Calculated properties

DFT (PBE) run on ordered W0.375Mo0.625N (space group P3m1), under biaxial strain of +3% in the (0001) plane finished: strain normal to the (0001) plane = -1.863 %
DFT (PBEsol) run on scandium aluminum indium nitride (Sc2AlInN4) (space group Fmmm) finished: calculated band gap = 1.28 eV
DFT (PBE) run on Ir6Pt (space group R-3m), -0.5% uniaxial strain along [0001] finished: mean transverse strain = 0.116 %
rev-vdW-DF2 run on molybdenum rhenium sulfide (MoReS4) (space group Cm) finished: volume = 17.6 Å³/atom
SevenNet-l3i5 (machine-learned potential) run on B1 Bi1 Pd6 Zn1 (space group P-6) finished: elastic constant C44 = 46.73 GPa, Poisson's ratio (Hill average) = 0.449
rev-vdW-DF2 run on MnPSe3 (space group R-3), +3% shear strain between [11-20] and [1-100] finished: largest spin moment on one atom = 4.116 μB, energy relative to the unstrained cell = 1.794 meV/atom, shear stress = 0.843 GPa; vs experiment: unstrained MnPSe3 (R-3): ordered moment 4.74 μB (for Mn, 4.2 K, neutron powder diffraction)
AM05 run on C1 N3 Nb2 Ta2 (space group P-6m2), under biaxial strain of -0.8% in the (0001) plane (remark: doubtful) finished: density of states within about 0.2 eV of the Fermi level = 0.398 states/eV per atom
MACE-MPA-0 (machine-learned potential) run on titanium molybdenum nitride (Ti4MoN5) (space group R-3m) finished: volume = 9.7 Å³/atom
GW (G₀W₀@PBE) run on B2 Mg1 O6 Zr1 (space group R-3) finished: calculated smallest direct gap = 6.840 eV
DFT (PBEsol) run on ordered Ge0.1Si0.9 (space group I-4m2), ε_[100] = +0.8%, uniaxial finished: lattice constant c = 27.14 Å, density = 2.650 g/cm³, mean distance to the nearest neighbour = 2.360 Å, shortest distance from Ge to its first shell of neighbours = 2.387 Å, longest distance from Ge to its first shell of neighbours = 2.393 Å, mean transverse strain = -0.174 %
DFT (PBEsol) run on indium silver oxide (InAg3O2) (space group Cmme), pressure: 2 GPa finished: calculated band gap = 0.00 eV
EAM (force field) run on Fe3Ni2 (space group Fmmm), +0.5% biaxial strain in the (001) plane finished: volume = 11.3 Å³/atom
LAK run on zirconium titanium vanadium silicide (Zr2TiVSi4) (space group Pmm2), pressure: 9 GPa finished: density of states within about 0.2 eV of the Fermi level = 0.430 states/eV per atom
MACE-MPA-0 (machine-learned potential) run on indium telluride (InTe), ultrathin sheet, ε_biax = +2% in plane finished: energy relative to the unstrained cell = 5.260 meV/atom, mean in-plane stress, positive in tension = 0.964 N/m
DFT (PBEsol) run on zinc-blende CdS (space group F-43m), under biaxial strain of +0.75% in the (111) plane finished: lattice constant a = 5.849 Å, density = 4.797 g/cm³, mean distance to the nearest neighbour = 2.530 Å, shortest distance from S to its first shell of neighbours = 2.530 Å, longest distance from S to its first shell of neighbours = 2.534 Å, strain normal to the (111) plane = -0.681 %; vs experiment: unstrained CdS (cubic, F-43m): a = 5.832 Å (300 K), density 4.82 g/cm³
DFT (PBEsol) run on Cu2 P1 Se1 (space group R-3m) finished: density of states within about 0.2 eV of the Fermi level = 0.525 states/eV per atom, mean Fermi velocity = 7.267 10⁵ m/s
DFT (PBEsol) run on RuCoPtNi intermetallic (space group Pmmm) finished: net moment = 0.64 μB/atom
DFT (PBEsol) run on K4PtNiH4 (space group P4/mmm), -1% uniaxial strain along [110] (remark: doubtful: the gap is so narrow that the bands may be crossed or inverted) finished: calculated smallest direct gap = 0.075 eV
AM05 run on ordered Hf0.25Zr0.75N (space group R-3m), uniaxially strained by -2.25% along [0001], zero transverse strain finished: density of states within about 0.2 eV of the Fermi level = 0.285 states/eV per atom
DFT (PBE) run on ordered Ga0.5Al0.5P (space group P3m1), pressure: 2 GPa finished: lattice constant a = 3.852 Å, lattice constant c = 6.340 Å, density = 3.233 g/cm³, mean distance to the nearest neighbour = 2.363 Å, shortest distance from Al to its first shell of neighbours = 2.359 Å, longest distance from Al to its first shell of neighbours = 2.373 Å
r2SCAN meta-GGA run on LaLuAl2O6 (space group P-3m1), at 12 GPa finished: hole mass (harmonic mean over directions) = 2.157 m_e
EAM (force field) run on Al2Cu intermetallic (space group P-3m1), uniaxially strained by +1.5% along [1-100], zero transverse strain (remark: doubtful: it relaxed to a cell whose proportions differ from the given one's by over 8%; without LO-TO splitting) finished: top optical phonon = 326 cm-1
DFT (PBEsol) run on Cr2In intermetallic (space group I4/mmm) (remark: without LO-TO splitting) finished: top optical phonon = 346 cm-1
MACE-MPA-0 (machine-learned potential) run on InGaAl2O6 (space group R3) finished: elastic constant C44 = 82.21 GPa, Poisson's ratio (Hill average) = 0.291, longitudinal speed of sound in a polycrystal = 7.629 km/s, transverse speed of sound in a polycrystal = 4.142 km/s, elastic Debye temperature = 637.6 K